DFT results

crystal, space group, system, method, remark, result, experimental value
rhombohedral LuTi2B4C(0001) slab, "R-3m, No. 166", -, r²SCAN, -, specific surface energy 3.3 J m⁻², -
NaC6, P6/mmm, spin-orbit: if heavy, anisotropic Eliashberg theory in r²SCAN, -, "anisotropic Eliashberg Tc with the r2SCAN functional (incl. SOC correction, if any) 31.8 K", -
cubic GaAl3Sb4(110) slab, "P-43m, No. 215", -, r²SCAN+rVV10, -, specific surface energy 0.8 J m⁻², -
tetragonal Ca5Sn2Ge2Te3, "P4/mmm, No. 123", -, "r²SCAN, from the Fermi surface", -, average plasma frequency 2.90 eV, -
rhombohedral ZrSnSe3, "R-3, No. 148", -, r²SCAN+rVV10, -, effective hole mass mh* along the direction of largest mass 0.68 m_e; splitting between the top two valence bands at the VBM 1.10 eV; closest approach in energy of the top valence band to the next lower band around the VBM 0.85 eV; absolute VBM offset between spin channels 0.00 eV, -
monoclinic Ba2YBiO6(110) slab, "C2/m, No. 12", -, r²SCAN, -, specific surface energy 1.0 J m⁻², -
rhombohedral NaNbO3, "R3c, No. 161", -, PBEsol, -, piezoelectric coefficient e33 along the direction of its maximum 6.18 C/m²; maximum longitudinal piezoelectric coefficient d33 89.5 pC/N; piezoelectric voltage coefficient g33 along the direction of its maximum 81.2 mV m/N; highest piezoelectric charge constant in shear 179.8 pC/N; dh 14.3 pC/N; maximum thickness-extensional electromechanical coupling k_t² 34.6 %, -
triclinic Cs4Te3SeS2, "P1, No. 1", -, r²SCAN+rVV10, -, volumetric mass density 4.54 g cm⁻³; energy above the lowest-energy combination of other phases 14 meV atom⁻¹; energy of cohesion 2.95 eV atom⁻¹, -
BiO2, P42/mnm, -, r²SCAN, -, energy width ΔE of the transparent range above the lowest plasmon resonance 0.77 eV; hyperbolic bandwidth 0.00 eV; chroma in the L*a*b* color space 18; L* 43; a* (CIE 1976 L*a*b*) -5; CIELAB yellow-blue coordinate b* -17, -
rhombohedral KHg2F6, "R32, No. 155", -, PBEsol, -, calculated electronic band gap 0.0 eV, -
monoclinic MnSiP5, "C2/m, No. 12", -, r²SCAN, -, ion-clamped dielectric constant 16.63; frequency of the lowest-lying optical mode 158 1/cm; ω_max(Γ) with LO–TO splitting 535 1/cm; largest principal refractive index 4.12; average transverse effective charge of manganese -7.20 e, -
hexagonal PaTcSn, "P-62m, No. 189", -, r²SCAN, -, average volume per atom 21 Å³ per atom, -
LiNi20Si2B6, Fm-3m, -, r²SCAN, -, volumetric mass density 7.88 g cm⁻³; energy above the lowest-energy combination of other phases -2 meV atom⁻¹; energy of cohesion 5.19 eV atom⁻¹; Fermi-level density of states 0.43 per eV per atom, -
colquiriite-type LiSrAlF6, -, -, r²SCAN, -, average volume per atom 13 Å³ per atom, -
tetragonal RbTaN2, "I-42d, No. 122", -, HSE06, -, calculated Eg^dir 3.47 eV, "RbTaN2 (Pbca): band gap 2.5 eV (powder, diffuse reflectance)"
trigonal K2Na5F, "P-3m1, No. 164", -, r²SCAN, -, electron-phonon resistivity at 300 K 7 μΩ cm, -
rhombohedral Sc3O2S2, "R-3m, No. 166", -, "r²SCAN, for the best-conducting or the mean polarisation", -, lowest plasmon energy ħω_p (highest-conductivity or averaged polarization) 1.49 eV, -
trigonal SnNb6Se8, "P-3, No. 147", -, G0W0@r²SCAN, -, G0W0 band narrowing at the Fermi level (r2SCAN starting point) 1 %; occupied band width W_occ (G0W0 starting from r²SCAN) 8.71 eV; G0W0 quasiparticle weight at the Fermi level (r2SCAN starting point) 0.69, -
orthorhombic Mg2Rh3B2, "Cmmm, No. 65", -, r²SCAN, -, average volume per atom 12 Å³ per atom, -
trigonal Ag2Mo3O9, "P-3m1, No. 164", -, r²SCAN, -, formation enthalpy -1.7 eV atom⁻¹, -
tetragonal HgAsP(111) slab, "P4_12_12, No. 92", -, r²SCAN, may be polar, specific surface energy 0.5 J m⁻², -
tetragonal Zr2OsIrSb2, "P-4m2, No. 115", -, "r²SCAN, with independent particles", -, imaginary refractive index k of the film at 365 nm 2.67; film refractive index at 365 nm 3.84, -
Si6AsH3, Cmc21, -, HSEsol, -, low-frequency dielectric constant 10, -
tetragonal BeB2S4(100) slab, "I-4, No. 82", -, r²SCAN, -, specific surface energy 0.7 J m⁻², -
CdZnBr4, I41cd, temperature: 300, r²SCAN, -, c-axis κ_lat at 300 K from first-principles Boltzmann transport (r²SCAN) 0.26 W/(m·K), -
monoclinic Na4CdP2, "Cc, No. 9", -, HSE06, -, calculated electronic band gap 1.2 eV, -
cubic ScRu2Sb, "Fm-3m, No. 225", -, PBEsol, -, volumetric mass density 9.76 g cm⁻³; energy above the lowest-energy combination of other phases -84 meV atom⁻¹; Fermi-level density of states 0.06 per eV per atom, -
orthorhombic ScHfZrN3, "Imm2, No. 44", -, PBEsol, -, phonon-limited electrical resistivity at 300 K in the lowest-resistivity direction 9.86 μΩ cm; maximum-to-minimum directional resistivity ratio 1.36; phonon-limited electrical resistivity at 77 K from the Ziman formula 0.75 μΩ cm; temperature coefficient of the phonon-limited resistivity at 300 K 0.466 % per K; electron mean free time in the Drude model at 300 K 9.0 fs; plasma frequency (PBEsol) 7.08 eV, -
tetragonal CoSc2RhTe2(100) slab, "P-4m2, No. 115", nonmagnetic calculation, r²SCAN, -, specific surface energy 1.1 J m⁻², -
orthorhombic CdSe2, "Pnnm, No. 58", -, r²SCAN+rVV10, -, formation enthalpy -0.4 eV atom⁻¹, -
GeIrSe, Pca21, (010) surface, r²SCAN+rVV10, -, ionization energy 5.0 eV, -
monoclinic Tl3Pt2Ir3Te10, "C2/m, No. 12", -, r²SCAN, -, formation enthalpy -0.3 eV atom⁻¹, -